First-principles data

NiGa2O4 [R3m] by HSE → calculated band-gap energy 2.84 eV; vs experiment: NiGa2O4 (alloy, Fd-3m): band gap 3.8 eV (film, spectroscopic ellipsometry)
Ba2Ru3O10 [C2/m] by HSE → calculated band-gap energy 1.42 eV
monoclinic Na3Bi2ScTe6 [No. 12] by HSE → calculated band-gap energy 2.03 eV
trigonal Nb3SeBr3Cl4 [No. 156] by r2SCAN+rVV10 → calculated band-gap energy 0.99 eV
rhombohedral CdPdO3 [No. 148] by r²SCAN → calculated band-gap energy 1.28 eV
monoclinic K3LiV2Cl9 [No. 12] by HSE → calculated band-gap energy 0.50 eV
tetragonal Sr8AgBi5 [No. 82] by HSE → calculated band-gap energy 1.12 eV
rhombohedral Ba7Al(BO3)6 [No. 148] by HSE → calculated band-gap energy 0.00 eV
tetragonal RhPdBi [No. 129] by HSE → calculated band-gap energy 0.00 eV
Ca2SeS [P4/mmm] by r²SCAN → calculated band-gap energy 2.64 eV
rhombohedral KLuPo2 [No. 166] by HSE → calculated band-gap energy 1.73 eV
monoclinic PbIn2ThTe4 [No. 10] by HSE → calculated band-gap energy 0.63 eV
monoclinic Li5ReO5 [No. 12] by HSE → calculated band-gap energy 1.42 eV
trigonal CdGeTeO6 [No. 163] by HSE → calculated band-gap energy 3.84 eV
Mg2PtZn [Cmcm] by r²SCAN → calculated band-gap energy 0.00 eV
orthorhombic zinc monoantimonide (ZnSb) [No. 44] by r2SCAN+rVV10 → calculated band-gap energy 0.00 eV; vs experiment: ZnSb (Pbca): band gap 0.56 eV